Computed values

When CdZn2S3 (Cc) is calculated with G0W0 with spin-orbit coupling, the calculated band gap is 3.13 eV.
We ran HSE06 on orthorhombic ZrHf2N4 (Pnma, no. 62) and found that its calculated band gap is 0.60 eV.
When tetragonal NbTaO4 (I41/a, no. 88) is calculated with G0W0 with spin-orbit coupling, the calculated band gap is 1.15 eV.
When tetragonal Zr4O5N2 (I4cm, no. 108) is calculated with HSE06, the calculated band gap is 3.59 eV.
We ran HSE06 on tetragonal CaLi2SiO4 (I-42m, no. 121) and found that its calculated band gap is 7.23 eV.
We ran HSE06 with spin-orbit coupling on rhombohedral CdPb3Se4 (R-3m, no. 166) and found that its calculated band gap is 0.46 eV.
When tetragonal Al8In23TiP32 (P-42m, no. 111) is calculated with r²SCANh, the calculated band gap is 1.48 eV.
We ran DD-RSH-CAM with spin-orbit coupling on hexagonal AlInO3 (P63/mmc, no. 194) and found that its calculated band gap is 5.54 eV.
We ran r²SCAN+rVV10 on tetragonal BeAg2SiTe4 (I-42m, no. 121) and found that its calculated band gap is 0.40 eV.
When Ba2InRuO6 (P-3m1) is calculated with HSE06, the calculated band gap is 2.56 eV.
We ran r2SCAN on LaMgH5 (Cmcm) and found that its calculated band gap is 2.11 eV.
When alpha-SrGeO3 is calculated with HSE06, the calculated band gap is 5.24 eV. As measured, it has a band gap of 5.2 eV (optical transmission).
When rhombohedral In2CuNa2 (R-3m, no. 166) is calculated with r2SCAN, the calculated band gap is 0.00 eV.
We ran HSEsol on monoclinic Sn8CdPb7Te16 (Cm, no. 8) (remark: without spin-orbit coupling) and found that its calculated band gap is 0.10 eV.
We ran HSE06 on Bi8In3Nb4PO28 (P2/m) and found that its calculated band gap is 0.77 eV.
We ran HSE06 on monoclinic ThCu2Cs2S4 (C2/m, no. 12) and found that its calculated band gap is 1.98 eV.
When tetragonal ZnNa2SiS4 (I-4, no. 82) is calculated with HSE06, the calculated band gap is 4.36 eV.
When monoclinic Zn2CdSe3 (Cc, no. 9) is calculated with HSE06+D3, the calculated band gap is 2.13 eV.
We ran HSE06 on CoGa35N36 (P3m1) and found that its calculated band gap is 2.47 eV.
When Cs2NaSmF6 (Fm-3m) is calculated with GW (G₀W₀@r²SCAN) (remark: 4f levels left out), the calculated band gap is 11.19 eV.
When cubic NiMg3O4 (Pm-3m, no. 221) is calculated with r²SCAN+U+rVV10, the calculated band gap is 3.91 eV.
We ran PBEsol on orthorhombic Ti3Si4 (Cmcm, no. 63) and found that its calculated band gap is 0.00 eV.
We ran r2SCAN on orthorhombic Ti2CaBaO6 (Amm2, no. 38) and found that its calculated band gap is 2.51 eV.
We ran r²SCAN+rVV10 on trigonal Hf3C2N (P-3m1, no. 164) and found that its calculated band gap is 0.00 eV.
When B6P (R-3m) is calculated with HSE06, the calculated band gap is 3.21 eV. Measurements on it find a band gap of 3.4 eV (rhombohedral, 298 K, indirect).
We ran HSE06 on triclinic SnTi6Sr3O16 (P1, no. 1) (without spin polarization) and found that its calculated band gap is 2.69 eV.
When monoclinic Al2CaH8 (P21/c, no. 14) is calculated with HSE06, the calculated band gap is 4.16 eV.
When triclinic Mo2La2O9 (P1, no. 1) is calculated with HSE06, the calculated band gap is 4.16 eV.
We ran HSE06 on rhombohedral ReMnF6 (R-3, no. 148) and found that its calculated band gap is 4.06 eV.
When rhombohedral Pt2Rb2Ge (R-3m, no. 166) is calculated with r²SCAN+rVV10, the calculated band gap is 0.00 eV.
We ran r²SCAN+rVV10 on RuAl15Bi8As8 (C2) and found that its calculated band gap is 0.13 eV.
When tetragonal RuLa5Te4 (I4/m, no. 87) is calculated with r2SCAN, the calculated band gap is 0.00 eV.